First-principles data

According to r²SCAN, Ca2Zn4AlSi3 (P-4m2) has a V/N of 18 A^3/atom. At the r²SCAN level, Mg2PdPt (Fm-3m) shows a V/N of 16 A^3/atom. According to r²SCAN, Pd14SnSb (P4/mmm) has a V/N of 15 A^3/atom. According to r²SCAN, SrAg3Ga2 (C2/m) has a V/N of 21 A^3/atom. According to r²SCAN, Y2RhIr4B4 (Fmmm) has a V/N of 14 A^3/atom. At the r²SCAN level, LaCuSnS3 (P2_1/m) shows a V/N of 24 A^3/atom. According to r2SCAN+rVV10, NaAlI4 (Pnma) has a V/N of 40 A^3/atom. In the lab, it shows a volume of 41.29 Å³/atom (diffraction). At the r2SCAN+U level, alluaudite-type NaCo3(HPO4)2(PO4) shows a V/N of 10 A^3/atom. At the r²SCAN level, Sc3Ag2Zn3 (P-62m) shows a V/N of 19 A^3/atom. At the r²SCAN level, Sr2Pd3Cu (R-3m) shows a V/N of 20 A^3/atom. According to r2SCAN+U, orthorhombic CuTa2O6 (Pmmm) has a V/N of 12 A^3/atom. According to r2SCAN+U, RbMg4Mn6O15 (Im-3m) has a V/N of 11 A^3/atom. According to r²SCAN, HfZnGa (P6_3/mmc) has a V/N of 17 A^3/atom. According to r²SCAN, Sc4MgIr3 (R-3m) has a V/N of 17 A^3/atom. At the r²SCAN level, Cu5AgAl6 (P2/m) shows a V/N of 14 A^3/atom. At the r²SCAN level, lawsonite (CaAl2Si2O7(OH)2·H2O) (Pnma) shows a V/N of 9 A^3/atom. In the lab, it shows a volume of 8.86 Å³/atom (233 K, diffraction). At the r²SCAN level, Sc3Co2Sn3 (Cmcm) shows a V/N of 19 A^3/atom. At the r²SCAN level, YZrAu4Zn2 (P4/mmm) shows a V/N of 19 A^3/atom. At the r²SCAN level, Zr4RuN2 (Cmcm) shows a V/N of 16 A^3/atom. At the r²SCAN level, Sr2Mg6IrPt (Fm-3m) shows a V/N of 26 A^3/atom. At the r2SCAN+U+rVV10 level, TiICl2 (P-1) shows a V/N of 29 A^3/atom. According to r²SCAN, ScIr2B2 (I4/mmm) has a V/N of 12 A^3/atom. According to r²SCAN, LaIr2Al10 (Cmcm) has a V/N of 16 A^3/atom. At the r²SCAN level, SrAu3Al3 (Pmmn) shows a V/N of 20 A^3/atom. According to r2SCAN+rVV10, Cs2EuBr2Cl2 (I4/mmm) has a V/N of 40 A^3/atom. According to r²SCAN, Ba3PdSn2O9 (P-3m1) has a V/N of 14 A^3/atom. According to r²SCAN, Ca3InN3 (Cmcm) has a V/N of 17 A^3/atom. According to r²SCAN, Sr2Pt9Al16 (Immm) has a V/N of 17 A^3/atom. At the r²SCAN level, PdAg3Zn4 (Pmna) shows a V/N of 15 A^3/atom. According to r2SCAN+rVV10, C15H11NS (Cmc2_1) has a V/N of 10 A^3/atom. At the r²SCAN level, FeRhSn4 (I422) shows a V/N of 20 A^3/atom. At the r2SCAN+rVV10 level, ordered Cs0.5K0.5EuI3 (Amm2) shows a V/N of 47 A^3/atom.